formula  symmetry  case  observed  theory  remark  result
TlIn2SbS4  I-42m, #121  -  -  PET-MAD-S 1.6 (machine-learned potential)  -  volume 27.9 Å³/atom
SiC3  P-4m2, #115  -  -  DFT-PBE  -  volume 8.1 Å³/atom
B4 magnesia  -  (11-20) surface plane, 6.6 Å film  MgO (Fm-3m): ionisation energy 6.7 eV (MIES)  DFT-PBEsol  -  ionization energy 5.70 eV
Ga3As2Sb  Imm2  (100) surface, 4.1 Å film  -  PBE0@PBE  -  calculated smallest direct gap 2.882 eV
Zr3Cu2Pd2Si2  Amm2, #38  -  -  DFT-PBEsol  -  mean distance from Pd to its 9 nearest neighbours 2.752 Å
In2GaAl2As5  R3m, #160  -  -  DFT-PBEsol  -  volume 24.9 Å³/atom
SnSiO4  P-421m  (100) surface, 9.1 Å film  -  DFT-PBE  -  mean distance to the nearest neighbour 1.764 Å; distance between the film's outermost nuclei 8.814 Å; shortest distance between two atoms 1.640 Å
WMoGeSi3  Amm2  (010) surface, 6.9 Å film  -  PET-MAD-S 1.6 (machine-learned potential)  -  surface energy 2.00 J/m2
YGaAl2N4  P-42m, #111  Zn dopant on an Al site (ZnAl), 1 in 8  -  DFT-PBEsol  -  lattice constant a 4.633 Å; lattice constant c 4.638 Å; mean distance from the doped site to its 4 nearest neighbours 2.075 Å; change in volume per atom 0.524 %
In3GaTe4  P-1, #2  (010) surface plane, 20.9 Å film  -  DFT-r2SCAN  -  density of states within about 0.2 eV of the Fermi level 0.325 states/eV per atom
HfPtSe2Te2  Pm, #6  free-standing 2D crystal, 1 layer  -  optB88-vdW  -  density of states within about 0.2 eV of the Fermi level 0.227 states/eV per atom
Ni3Sn4  C2/m  -  formation enthalpy -177.3 kJ/mol  DFT-PBE  -  energy of formation -0.23 eV/atom
Mg2ZnSi3N6  Cm, #8  (010) surface plane, 13.8 Å film  -  DFT-r2SCAN  -  calculated band gap 1.57 eV
BiSbSeTe2  R3m, #160  free-standing 2D crystal, 2 layers  -  PBE+D3(BJ)  doubtful  electron affinity 4.15 eV
NiFe  -  (001) film, about 9 Å thick ({10-10} on the underlying hexagonal axes), with Ru for the outermost Fe  -  DFT-PBEsol  -  density of states within about 0.2 eV of the Fermi level 1.288 states/eV per atom; spin polarisation near the Fermi level -27.58 %; largest spin moment on one atom 2.631 μB
WGeSi  I4mm, #107  -  -  PET-OMAD-S (machine-learned potential)  -  bulk modulus 200 GPa
BaSnF4  P4/nmm  sheet, 1 layer  -  PET-MAD-S 1.6+D3(BJ) (machine-learned potential)  -  cleavage energy 0.31 J/m2
CsAg3Cl4  Pm-3m, #221  -  -  DFT-PBEsol  doubtful: the cell and its end members may not have kept one structure  energy of mixing from CsCl and AgCl in the Fm-3m structure 265.5 meV/atom
Al2AsPO8  I-4, #82  -  -  MACE-MPA-0+D3(BJ) (machine-learned potential)  -  shear modulus (Hill average) 19.62 GPa; Young's modulus (Hill average) 44.01 GPa; elastic constant C11 37.62 GPa; elastic constant C12 -0.33 GPa; elastic constant C13 14.39 GPa; elastic constant C33 52.49 GPa
YSc5N6  Cmmm, #65  -  -  PET-MAD-S 1.6 (machine-learned potential)  -  lowest optical phonon at the zone centre (negative if imaginary) 175.0 cm⁻¹
In  Im-3m  (001) surface, 7.4 Å film  In (phase not stated): work function 4.12 eV (polycrystal or average over low-index faces)  DFT (LDA)  doubtful  work function 4.27 eV
InGa4P3As2  R3m  -  -  DFT-PBE  -  lowest optical phonon at the zone centre (negative if imaginary) 37.54 cm⁻¹
In3As2Sb  Cm, #8  -  -  MACE-MPA-0 (machine-learned potential)  -  energy of formation -0.19 eV/atom
MoSiC2  P3m1, #156  P dopant on a C site (PC) (site 4 of 6), 1 in 24  -  DFT-PBE  -  density of states within about 0.4 eV of the Fermi level 0.460 states/eV per atom
HfZrC2  P4/mmm, #123  -  -  DFT-r2SCAN  -  density of states within about 0.2 eV of the Fermi level 0.120 states/eV per atom
Fe2Pd3Pt3  Fmm2  -  -  DFT (LDA)  -  calculated band gap 0.00 eV
2H-cadmium(II) iodide  P-3m1, #164  free-standing 2D crystal, 2 layers  -  DFT-PBE  -  electron affinity 3.90 eV
CoNiAl2  P4/mmm  -  -  PET-OMat-S (machine-learned potential)  -  volume 11.8 Å³/atom
TaSnSe4  P-3m1, #164  As dopant on a Se site (AsSe) (next to 3 Ta), 6.25% As  -  PBE+D3(BJ)  -  density of states within about 0.4 eV of the Fermi level 0.312 states/eV per atom
Sc2YInAl2N6  P1, #1  C dopant on a N site (CN) (site 2 of 6), 8.33% C  -  r²SCAN+rVV10  -  net spin moment of the cell 1 μB; largest spin moment on one atom 0.401 μB
CuAu-ordered AlGaN2  -  -  -  DFT-r2SCAN  -  volume 10.9 Å³/atom
PtNiGe2  Pmn2_1, #31  (100) surface plane, 7.2 Å film  -  DFT-PBEsol  -  surface energy 1.52 J/m2